compound  space group  method  volume by a learned potential, on a structure that it relaxed and DFT didn't [Å³ per atom]  formation energy by a learned potential, on a structure that it relaxed and DFT didn't [eV per atom]  energy above rivals by a learned potential, on a structure that it relaxed and DFT didn't [meV per atom]  measured
MgH10SO8  No. 1  a learned potential, on a structure that the potential relaxed and DFT didn't  8.89  -1.379  35  -
Li3NbSiN4  No. 82  a learned potential, on a structure that the potential relaxed and DFT didn't  11.12  -0.883  173  -
beryllium niobium nitride (BeNb2N4)  No. 227  a learned potential, on a structure that the potential relaxed and DFT didn't  10.82  -0.745  300  -
MgMn2Ni3Si3  Pnma  a learned potential, on a structure that the potential relaxed and DFT didn't  12.66  -0.429  36  -
calcium iron phosphide (CaFeP)  No. 62  a learned potential, on a structure that the potential relaxed and DFT didn't  17.86  -0.663  199  -
barium zirconium fluoride (BaZr2F10)  No. 2  a learned potential, on a structure that the potential relaxed and DFT didn't  20.90  -4.010  64  BaZr2F10 (C2/c): volume = 14.96 Å³/atom (diffraction)
NaSbSe2  Cm  a learned potential, on a structure that the potential relaxed and DFT didn't  25.47  -0.705  32  -
Na3PO4  Cmcm  a learned potential, on a structure that the potential relaxed and DFT didn't  12.18  -2.428  51  Na3PO4 (tetragonal, P-421c): formation enthalpy = -1917 kJ/mol, or -2.484 eV/atom (298 K)
Dy2B7S9Cl2  P-3  a learned potential, on a structure that the potential relaxed and DFT didn't  18.28  -1.071  56  -
lithium nickel copper silicide (Li3NiCuSi2)  No. 160  a learned potential, on a structure that the potential relaxed and DFT didn't  11.73  -0.302  24  -
Be5CP2  No. 156  a learned potential, on a structure that the potential relaxed and DFT didn't  10.52  -0.169  183  -
Ba4Mn2SeS5  C2221  a learned potential, on a structure that the potential relaxed and DFT didn't  28.17  -1.974  55  -